Within DFT (PBEsol), Fe4NiGa2 [R-3m] (ε_biax = -1.5% in the (0001) plane) is found to have a N(E) within ~0.2 eV of EF of 0.423 states/eV per atom, a spin polarization P close to the Fermi level of 18.22 %, a highest spin magnetic moment among all atomic sites of 2.174 μB and a mean in-plane stress σ∥ (positive = tensile) of -7.059 GPa.
Within DFT-LDA, BaZnGa2Al [I-4m2] is found to have a computed band gap Eg of 0.00 eV.
Within rev-vdW-DF2, C18H8N4O2 [P2_1/c] is found to have a computed minimum vertical band gap of 1.393 eV.
Within r2SCAN meta-GGA, Ti2Nb2MoNi [P4mm] (ε_biax = +3% in the (110) plane) is found to have a N(E) within ~0.2 eV of EF of 0.974 states/eV per atom, an energy relative to the unstrained structure of 11.86 meV/atom and a mean in-plane stress σ∥ (positive = tensile) of 4.046 GPa.
Within HSE06 hybrid DFT, wurtzite ZnO (ε_biax = -1.2% in the (10-10) plane) is found to have a computed band gap Eg of 2.48 eV. Experimentally, unstrained ZnO (wurtzite, P63mc) has a band gap of 3.2 eV.
C3H3BrO2 [Cmc2_1] (at 3 GPa) was studied in HSE06+D3, where its lowest photon energy hν with α ≥ 10 μm⁻¹ equals 3.972 eV, its reflectance (589 nm) equals 9.673 %, its n(589 nm) equals 1.903, its k at 589 nm equals 0.000, its n(193 nm) equals 2.102 and its k at 193 nm equals 0.245.
BaNb2O6 [Pbcn] was studied in HSE06 hybrid DFT, where its computed minimum vertical band gap equals 5.122 eV. In experiments on BaNb2O6 (C2221), the band gap is 3.77 eV (powder, diffuse reflectance).
Within r2SCAN-L, Nb2PtAl3 [P63/mmc] is found to have a N(E) within ~0.4 eV of EF of 0.427 states/eV per atom.
Cr2OSBr2 [Pmmn] (at 1.5 GPa) was studied in PBE0, where its highest spin magnetic moment among all atomic sites equals 2.778 μB.
Within SCAN, cubic CsPbBr3 [Pm-3m] (uniaxially strained by -0.5% along [110]) is found to have a me* of 0.22 m_e.
C50H56F4N4S2 [P-1] was studied in rVV10 (remark: doubtful), where its mh* (harmonic average over directions) equals 4.476 m_e.
Nb7Sn [I4/mmm] (ε_biax = -1.2% in the (110) plane) was studied in r2SCAN meta-GGA, where its N(E) within ~0.2 eV of EF equals 1.139 states/eV per atom, its energy relative to the unstrained structure equals 3.729 meV/atom and its mean in-plane stress σ∥ (positive = tensile) equals -2.529 GPa.
Fe4Ga3Ge [P4/mmm] was studied in HSE06 hybrid DFT (remark: doubtful: it relaxed to a cell whose proportions differ from the given one's by over 8%), where its net magnetization equals 0.77 μ_B/atom.
In2B2NAs3 [Amm2] was studied in HSEsol, where its V/N equals 17.2 A^3/atom.
Within DFT (PBEsol), Cr3Si-type Nb3Pt (-3% biaxial (110) strain at constant perpendicular cell length) is found to have a N(E) within ~0.2 eV of EF of 1.127 states/eV per atom, an energy relative to the unstrained structure of 51.06 meV/atom and a mean in-plane stress σ∥ (positive = tensile) of -17.57 GPa.
Within r2SCAN meta-GGA, In7Sn2 [P-31m] is found to have a computed band gap Eg of 0.00 eV.
Zr3Nb2Pt [Cmmm] was studied in SevenNet-l3i5 (machine-learned potential), where its polycrystalline shear modulus in the Voigt-Reuss-Hill approximation equals 13.36 GPa, its modulus of elasticity (Hill average) equals 38.75 GPa, its Hill-averaged Poisson ratio equals 0.450, its polycrystalline longitudinal sound velocity equals 4.030 km/s, its shear sound speed (polycrystalline) equals 1.214 km/s and its Debye characteristic temperature from elastic data equals 151.8 K.
Within DFT-LDA, Ta4Ru5 [I4/mmm] is found to have a N(E) within ~0.2 eV of EF of 0.815 states/eV per atom.
Within HSE06 hybrid DFT, MgMnIn4Se8 [R3m] (remark: not the ground state) is found to have a highest spin magnetic moment among all atomic sites of 4.523 μB.
Y2Re2CSi2 [C2/m] (at 6 GPa) was studied in r2SCAN meta-GGA, where its distance from silicon to the furthest atom in its first coordination sphere equals 2.481 Å and its relative volume variation equals -3.670 %.
Within DFT (PBEsol), MnNiV2O7 [C2] (uniaxially strained by -1.5% along [001]) (remark: not the ground state) is found to have a highest spin magnetic moment among all atomic sites of 3.834 μB, an energy relative to the unstrained structure of 0.910 meV/atom and a uniaxial tensile stress (negative in compression) of -1.648 GPa.
Within WC, BaPbPCl [R3m] is found to have a computed band gap Eg of 1.35 eV.
anatase TiO2 [I41/amd] was studied in r2SCAN meta-GGA, where its median energy of optical transitions equals 5.888 eV.
anatase-type SnO2 [I4_1/amd] was studied in DFT (PBEsol), where its V/N equals 13.8 A^3/atom. Experimentally, SnO2 (P42/mnm) has a volume of 11.91 Å³/atom (diffraction).